DFT results

Calculations on the (110) B2 IrAl surface (19.0-Å-thick slab) with r2SCAN+rVV10 yield a workfunction of 5.14 eV. Calculations on neutral Vac_Sb (site 2 of 2) in Al₂Ga₂AsPSb₂ in Pm, no. 6 (supercell size: 32 atoms, reference: pure elements) with GGA-PBE yield a ΔE_f of 2.00 eV. Calculations on the (11-20) surface of MoPH in P-6m2 (7.6 Å film) with CHGNet 0.3.0 (machine-learned potential) yield a γ_surf of 1.04 J/m^2. Calculations on CoNiAl₂ in Cmcm, no. 63 with MACE-MPA-0 (machine-learned potential) yield a V/N of 11.8 Å3/atom. Calculations on CdHfRe₂Fe₂ in Pm, no. 6 with GGA-PBEsol yield a mean interatomic distance between cadmium and its 16 nearest neighbouring atoms of 2.980 Å. Calculations on a sheet of CuSe in P4/nmm (1 layer) with revPBE+D3(BJ) yield a workfunction of 5.43 eV. Calculations on Ga substituting for Ge in Pt2GeSi in Pmn21 (1 in 8) with PET-OMAD-S (machine-learned potential) yield a substitution energy of -0.47 eV. Calculations on the (101̄0) ordered Hf₀.₅Ti₀.₅C surface in R3̄m, no. 166 (4.6-Å-thick slab) with PET-MAD-S 1.6 (machine-learned potential) yield a γ_surf of 4.22 J/m^2. With PET-OMat-S (machine-learned potential), we obtain for a neutral Te vacancy (site 4 of 4) in WMo3Te8 in P-6m2 (36-atom cell, from the pure elements) (remark: doubtful: it includes the strain energy of another functional's geometry) a ΔE_f of 2.07 eV. With TPSS, we obtain for Co_Fe in FePtNi in P3m1, no. 156 (biaxial ε_∥ = -1% on (0001), 25% Co) a D(E) averaged from about 0.4 eV below to about 0.4 eV above E_F of 0.874 states/eV per atom, a spin polarisation near the Fermi level of -60.89 %, a total spin magnetic moment of the cell of 14.4 μ_B and a maximum atom-resolved spin moment of 3.022 μ_B. With LDA, we obtain for Ga_Nb in a sheet of NbMoSe₄ (16.7% Ga-doped) (remark: doubtful) a D(E) averaged from about 0.4 eV below to about 0.4 eV above E_F of 0.488 states/eV per atom. Calculations on Sc₄AlInN₆ in Cmmm, no. 65 with r2SCAN0 (remark: doubtful: it includes the strain energy of another functional's geometry) yield an excess enthalpy over a mechanical mixture of I4/mmm Sc₂InN₃ and I4/mmm Sc₂AlN₃ of 20.18 meV per atom. Calculations on the (010) surface of Cd4S3Se in Cm (6.4 Å film) with PBE0@PBE yield a calculated E_gap of 3.48 eV. Calculations on PbCdSeTe in R3m with GGA-PBEsol yield an elastic stiffness constant C33 of 75.72 GPa, an elastic stiffness constant C44 of 26.89 GPa and a Voigt-Reuss-Hill Poisson ratio ν_VRH of 0.327. With WC, we obtain for the (010) RhPtO₄ surface in Cmmm, no. 65 (6.4-Å-thick slab) a D(E) averaged from about 0.2 eV below to about 0.2 eV above E_F of 0.660 states/eV per atom. With PET-MAD-S 1.6 (machine-learned potential), we obtain for neutral Vac_N (next to 1 Hf, 2 Ti and 3 Zr) in HfZr₂TiN₄ in P2/m, no. 10 (supercell size: 32 atoms, reference: pure elements) a ΔE_f of 2.95 eV. With LDA, we obtain for a two-dimensional crystal of 2H-MoTe₂ (1-layer) an electron band mass of 0.56 m0. With GGA-PBEsol, we obtain for Ga₇AlP₃As₅ in Pm, no. 6 a calculated largest spacing between adjacent energy levels near the Fermi level of 0.954 eV and a calculated energy gap between occupied and unoccupied states of 0.954 eV. Calculations on the (100) Cs₂NF surface in Imm2, no. 44 (5.6-Å-thick slab) with r²SCAN yield a workfunction of 1.34 eV. With GGA-PBEsol, we obtain for Co₂LiCuO₈ in Immm, no. 71 a magnetic moment per atom of 0.42 Bohr magnetons per atom. Calculations on the (110) surface of RbBr in Pm-3m (11.2 Å film) with LDA yield a γ_surf of 0.24 J/m^2. Calculations on the (100) ordered CdSe₀.₆Te₀.₄ surface in Imm2, no. 44 (6.8-Å-thick slab) with GGA-PBE yield a calculated minimum direct band gap of 1.450 eV. Measurements on CdSe0.6Te0.4 (hexagonal, P63mc) find a band gap of 1.55 eV (film, optical absorption). Calculations on the (112̄0) KTiPBr surface in R3m, no. 160 (5.7-Å-thick slab) with GGA-PBEsol (remark: doubtful: the cells may differ in a second way, such as a distortion that only some of them made, so their differences needn't come from the stated change) yield a calculated E_gap of 0.32 eV. With SevenNet-l3i5 (machine-learned potential), we obtain for NaLiTaNbO₆ in R3, no. 146 an elastic stiffness constant C44 of 37.24 GPa, a maximum phonon frequency at Γ (simulation cell) of 883.9 cm-1, a Voigt-Reuss-Hill Poisson ratio ν_VRH of 0.287, a polycrystalline longitudinal elastic wave velocity v_l of 5.359 km s⁻¹, a transverse sound velocity v_t of the polycrystalline aggregate of 2.930 km s⁻¹ and an elastic Debye temperature θ_D of 427.2 K. Calculations on the (010) Al₃P₂As surface in Imm2, no. 44 (5.9-Å-thick slab) with PW91 yield a valence band maximum below the vacuum level of 5.36 eV. With r²SCAN, we obtain for neutral Vac_O in a sheet of CaH₂O₂ (cell size N_atoms = 35) a calculated largest spacing between adjacent energy levels near the Fermi level of 3.803 eV and a calculated energy gap between occupied and unoccupied states of 3.803 eV. With PET-OMat-S (machine-learned potential), we obtain for a neutral Cs vacancy in Cs2SiF6 in Fm-3m (36-atom cell, from the pure elements) a ΔE_f of 4.85 eV. Calculations on the (110) surface of Fe2PtPd in Pmmm (8.7 Å film) with GGA-PBEsol yield an average nearest-neighbour interatomic distance of 2.596 Å, a height difference between the highest and lowest nuclei in the film of 6.512 Å and a minimum distance between any two atoms of 2.585 Å. With LDA, we obtain for neutral Vac_Se (site 4 of 7) in GeIn₃SbSe₇ in P3m1, no. 156 (cell size N_atoms = 36) a calculated energy gap between occupied and unoccupied states of 0.000 eV. Calculations on a two-dimensional crystal of Zr₂Sn₂SeS₇ with RPBE (remark: doubtful) yield a valence band maximum below the vacuum level of 6.35 eV. Calculations on the (112̄0) BeZn₃S₃Se surface in R3m, no. 160 (7.5-Å-thick slab) with LDA yield a calculated minimum direct band gap of 2.895 eV. With PBE0, we obtain for wurtzite MgO a calculated largest spacing between adjacent energy levels near the Fermi level of 5.812 eV and a calculated energy gap between occupied and unoccupied states of 5.812 eV. In the lab, MgO (Fm-3m) shows a band gap of 7.7 eV (direct, optical).